Cs₄PrDy₂BiSeS₇ (space group P3m1, No. 156); r2SCAN (remark: 4f moments left out); magnetic moment: 0.00 Bohr magnetons per atom
CdZnS2 (space group P-4m2); r²SCAN+rVV10; magnetic moment: 0.00 Bohr magnetons per atom
scandium carbodiimide (Sc₂(CN₂)₃) (space group R-3c, No. 167); HSE06; magnetic moment: 0.00 Bohr magnetons per atom
Li₄In₃AlSi₄ (space group P-43m, No. 215); r²SCAN+rVV10; magnetic moment: 0.00 Bohr magnetons per atom
Heusler Co₂ZrSn; r2SCAN; magnetic moment: 0.50 Bohr magnetons per atom; vs lab value: saturation moment per atom = 0.45 μB (polycrystal, SQUID magnetometry)
CdAsP (space group P4122); r2SCAN; magnetic moment: 0.00 Bohr magnetons per atom
hexagonal Mn₃Ge; r2SCAN; magnetic moment: 0.66 Bohr magnetons per atom; vs lab value: Mn3Ge (D0_22, I4/mmm): saturation moment per atom = 0.23 μB (298 K, composition Mn3.4Ge)
Nb₈InSb (space group P4/mmm, No. 123); r2SCAN; magnetic moment: 0.00 Bohr magnetons per atom
TlGe₂PTe₄ (space group R3m, No. 160); r2SCAN; magnetic moment: 0.00 Bohr magnetons per atom
B₂₂P₃S₄ (space group R-3m, No. 166); r2SCAN; magnetic moment: 0.00 Bohr magnetons per atom
Sm₂VO₅ (space group Pnma, No. 62); r²SCAN+U (remark: 4f moments left out); magnetic moment: 0.00 Bohr magnetons per atom
V₂SiO₅ (space group P-1, No. 2); r²SCAN+U; magnetic moment: 0.00 Bohr magnetons per atom
TaW₂N (space group P4/nmm, No. 129); r2SCAN; magnetic moment: 0.00 Bohr magnetons per atom
Ba₇Th(BO₃)₆ (space group R-3, No. 148); r2SCAN; magnetic moment: 0.00 Bohr magnetons per atom
Ca2TaN3 (space group Cmc21); r2SCAN; magnetic moment: 0.00 Bohr magnetons per atom
Pb₂GeTa₄O₁₃ (space group P1, No. 1); r2SCAN; magnetic moment: 0.00 Bohr magnetons per atom
Na₅C₄S₂ (space group P-3m1, No. 164); r2SCAN; magnetic moment: 0.00 Bohr magnetons per atom
Na₂CaCrRe₂B₉P₁₅ (space group Cm, No. 8); HSE06; magnetic moment: 0.00 Bohr magnetons per atom
Co₂NbSb (space group Fm-3m, No. 225); r2SCAN; magnetic moment: 0.00 Bohr magnetons per atom
Mg₂TiNi₂ (space group P-3m1, No. 164); r2SCAN; magnetic moment: 0.00 Bohr magnetons per atom
Pt₂InBi (space group P-6m2, No. 187); r2SCAN; magnetic moment: 0.00 Bohr magnetons per atom
Li5Si3B12 (space group I-4m2); r2SCAN; magnetic moment: 0.00 Bohr magnetons per atom
PtSi₂As₂ (space group P2₁/c, No. 14); r2SCAN; magnetic moment: 0.00 Bohr magnetons per atom
beryllium selenate (BeSeO₄) (space group I-4, No. 82); r²SCAN+rVV10; magnetic moment: 0.00 Bohr magnetons per atom